First-principles data

As measured, bulk Sb2S3 (antimonite, Pnma) has a band gap of 1.7 eV. When a nanosheet of Sb2S3 (P-1, #2) (thickness 1 layer) is calculated with SCAN, the calculated E_gap is 2.54 eV.

We ran r2SCAN meta-GGA on a (100) film of ScCoC2 (about 12 Å thick, with Ni for the outermost Co) and found that its calculated E_gap is 0.00 eV.

When Sr4Ag(010) surface (Fdd2, #43) (11.3 Å thick) is calculated with HSE06 hybrid DFT, the calculated E_gap is 0.00 eV.

When a nanosheet of V2CS2 (P-3m1, #164) (3-layer stack) is calculated with HSE06+D3(BJ), the calculated E_gap is 0.00 eV.

When the (010) surface of Y3Cu4Zn2 (C2/m) (8.5 Å film) is calculated with HSE06 hybrid DFT, the calculated E_gap is 0.00 eV.

When Y3Au2Al (P4/mmm) is calculated with r²SCAN+SOC, the calculated E_gap is 0.00 eV.

We ran r2SCAN meta-GGA on the (001) surface of BaIr2 (P4332) (6.7 Å film) and found that its calculated E_gap is 0.00 eV.

When Ti2RuNiSb2(110) surface (I-42d, #122) (4.2 Å thick) is calculated with HISS, the calculated E_gap is 0.91 eV.

Measurements on MgTiO3 (geikielite, R-3) find a band gap of 3.7 eV. We ran DFT (PBEsol) on LiNbO3-type MgTiO3 (R3c) and found that its calculated E_gap is 3.47 eV.

We ran HISS on the (010) surface of Pb3SeTe2 (C2/c) (13.4 Å film) and found that its calculated E_gap is 1.52 eV.

We ran r²SCAN+SOC on Rh5Cu(101) surface (P4/mmm, #123) (7.8 Å thick) and found that its calculated E_gap is 0.00 eV.

When RuRh5Al6(001) surface (Immm, #71) (18.9 Å thick) is calculated with HSE06 hybrid DFT, the calculated E_gap is 0.00 eV.

When TaRh2(100) surface (Cmmm, #65) (5.8 Å thick) is calculated with DFT-LDA, the calculated E_gap is 0.00 eV.

Experimentally, bulk LiMgN (alloy, Fm-3m) has a band gap of 3.2 eV (photoacoustic spectroscopy). We ran r²SCAN+rVV10 on the (110) surface of LiMgN (F-43m) (3.5 Å film) and found that its calculated E_gap is 1.40 eV.

We ran r2SCAN meta-GGA on a thin film exposing the (110) face of Tl5BiTe4 (thickness ≈ 9 Å, indices referred to the ordered cell) and found that its calculated E_gap is 1.08 eV.

We ran N12-SX on a thin film exposing the (001) face of ScAs (thickness ≈ 14 Å, Lu substituted for the outermost Sc) and found that its calculated E_gap is 0.00 eV.

We ran r2SCAN meta-GGA on IrRh2In4(10-11) surface (R-3m, #166) (7.7 Å thick) and found that its calculated E_gap is 0.00 eV.

When IrB2 (Pmmn, #59) is calculated with HSE12s, the calculated E_gap is 0.00 eV.

When Ga3Al3Sb2PAs3 (Cm, #8) is calculated with GW (G0W0 from r²SCAN), the calculated E_gap is 1.54 eV.

When the (110) surface of IrCo2Al (P4/mmm) (7.4 Å film) is calculated with r2SCAN meta-GGA, the calculated E_gap is 0.00 eV.

When a nanosheet of AuHS (Aem2, #39) (2-layer stack) is calculated with r2SCAN meta-GGA, the calculated E_gap is 2.38 eV.

When BaCaSn (Pnma, #62) is calculated with HSE06 hybrid DFT, the calculated E_gap is 0.61 eV.

Experimentally, Cd5ZnO6 (alloy, Fm-3m) has a band gap of 1.09 eV (film, ARPES). We ran r²SCAN+D3(BJ)-ATM on Cd5ZnO6(010) surface (C2/m, #12) (4.9 Å thick) and found that its calculated E_gap is 0.00 eV.

When NbW2AlN4 (P3m1, #156) is calculated with HSE06 hybrid DFT, the calculated E_gap is 0.00 eV.

We ran optB88-vdW on HfZr3Ti2Ni2 (I4mm, #107) and found that its calculated E_gap is 0.00 eV.

When Cs2CrF6(110) surface (Fm-3m, #225) (6.3 Å thick) is calculated with HSE06 hybrid DFT, the calculated E_gap is 3.16 eV.

We ran DFT (PBEsol) on Sc3ZnAl3Ge2(10-10) surface (P-62m, #189) (5.9 Å thick) and found that its calculated E_gap is 0.00 eV.

We ran optB86b-vdW on the (110) surface of Sc3Pd2Cu (P4/mmm) (9.2 Å film) and found that its calculated E_gap is 0.00 eV.

We ran HSE12 on Zr3Nb2N5(100) surface (C2/m, #12) (13.8 Å thick) and found that its calculated E_gap is 0.00 eV.

When the (001) surface of Sc2Ti2Sn2N (I4/mmm) (22.1 Å film) is calculated with DFT-LDA, the calculated E_gap is 0.00 eV.

When Y4Ru2Ag (R-3m) is calculated with HSE06 hybrid DFT, the calculated E_gap is 0.00 eV.

When RuRh2Pt(100) surface (I4/mmm, #139) (5.7 Å thick) is calculated with HSE06 hybrid DFT, the calculated E_gap is 0.00 eV.